crystal & symmetry & method & r2SCAN-calculated gap in the absence of spin-orbit effects [eV] & experiment \\
\hline
β-Mg2Si & - & DFT-r2SCAN & 0.44 & band gap = 0.78 eV (optical indirect gap) \\
chalcopyrite CuAlSe2 & - & DFT-r2SCAN & 1.50 & band gap = 2.72 eV (298 K, direct) \\
YBi15O24 & Pm & DFT-r2SCAN & 1.97 & - \\
Ba4Sb2SiSe11 & Cmc21 & DFT-r2SCAN & 1.23 & band gap = 1.43 eV (orthorhombic) \\
orthorhombic SrAcAl3O7 & Cmm2 & DFT-r2SCAN & 4.81 & - \\
monoclinic KNaCd3O4 & Cm & DFT-r2SCAN & 0.83 & - \\
monoclinic CaBi2O4 & C2/m & DFT-r2SCAN & 2.20 & - \\
monoclinic CH5NaO6P2 & P21/c & DFT-r2SCAN & 6.65 & - \\
monoclinic IrSbS & P21/c & DFT-r2SCAN & 0.84 & - \\
orthorhombic ordered Li2Sr0.5Ca0.5SiO4 & Pbcm & DFT-r2SCAN & 5.67 & - \\
NH4AgMoSe4 & P1 & DFT-r2SCAN & 0.94 & - \\
orthorhombic (H3O)CdCl3 & Pnma & DFT-r2SCAN & 4.19 & - \\